First-principles data

WPt6Ti5 (Cmmm)
functional: PBEsol
heat of formation: -0.83 eV atom⁻¹

rhombohedral Pd2Co7La3 (R-3m), lattice parameters set to La3Ir7Pd2 values
functional: LDA
net magnetization: 0.66 μB/atom

hexagonal SnTi2P (P63/mmc)
functional: PET-OMat-S (machine-learned potential)
C44: 87.11 GPa
ν_VRH: 0.294
polycrystalline longitudinal sound velocity: 5.519 km s⁻¹
v_t (polycrystal): 2.982 km s⁻¹
Debye temperature Θ_D from the average sound velocity: 377.2 K

tetragonal NiPtFeCo (P4mm)
functional: PBEsol
volume: 12.1 Å³/atom

dhcp aluminium, +2.25% biaxial strain in (0001), no Poisson relaxation
functional: LDA
remark: without LO-TO splitting
maximum zone-center phonon frequency (no LO-TO splitting): 305 1/cm

Ti2MoRh (P4/mmm), P4/mmm order with 33% unlike pairs
functional: RPA@r2SCAN
energy relative to the ordered Fm-3m structure: -3.611 meV/atom

LaNi2In (R-3m)
functional: r2SCAN
computed energy gap: 0.00 eV

tetragonal Fr2AsOF5 (I4mm), under 6 GPa pressure
functional: HSE06+BSE
exciton binding energy (lowest direct state): 2.162 eV
lowest bright exciton energy: 3.191 eV
refractive index at 589 nm including excitonic effects: 1.663

monoclinic lead metastannate (C2/m), (001) in-plane biaxial strain of +0.75%
functional: rev-vdW-DF2
volume: 15.8 Å³/atom
measured: unstrained PbSnO3 (Fd-3m): volume = 15.39 Å³/atom (diffraction)

hexagonal Sc3O (P6322), +1.5% biaxial strain in (0001), no Poisson relaxation
functional: LDA
D(E) averaged from about 0.2 eV below to about 0.2 eV above E_F: 1.484 states/eV per atom

Ge3Cl2Br4 (P-3m1)
functional: HSE06
computed energy gap: 3.07 eV

orthorhombic Fe3Re5 (Cmmm)
functional: r2SCAN
lowest ω_opt(Γ) (< 0 if imaginary): 83.45 1/cm